Computed values

formula; space group; theory; atomic volume [A^3/atom]; measured
thallium tin telluride (Tl2SnTe2); Cm, no. 8; r2SCAN+rVV10; 33; -
BiMn6O8(PO4); F-43m, no. 216; r2SCAN; 11; -
barium bismuth oxide (Ba4Bi2O9); P321, no. 150; PBE; 18; -
sodium osmium oxide (NaOsO3); Fd-3m, no. 227; r2SCAN; 13; -
SiOSeCl6; P-1, no. 2; r2SCAN+D4; 28; -
Li2EuAs2; I4/mmm; r2SCAN; 20; -
alpha-Ta2C; P-3m1, no. 164; r2SCAN; 14; volume 13.77 Å³/atom (293 K, diffraction)
cubic double perovskite Sr2MnTeO6; -; HSE06; 13; -
NiRh3AlSi3; R3; r2SCAN; 13; -
barium niobium oxide (Ba3Nb4O12); P4/mmm, no. 123; PBEsol; 14; -
manganese oxide (Mn2O3); C2/c, no. 15; r2SCAN+U+rVV10; 10; Mn2O3 (Ia-3): volume 10.43 Å³/atom (diffraction)
beryllium phosphide (Be3P2); P42/nmc, no. 137; r2SCAN; 13; -
BiCu3O2(SeO3)2Cl; Pmmn; r2SCAN+rVV10; 15; volume 14.73 Å³/atom (diffraction)
rubidium sodium nickel chloride (Rb2NaNiCl6); Fm-3m, no. 225; r2SCAN+rVV10; 25; -
praseodymium ruthenium gallium boride (PrRu2Ga2B); P4/mmm, no. 123; PBE; 17; -
cesium magnesium iron telluride (CsMgFeTe3); Cmcm, no. 63; r2SCAN; 35; -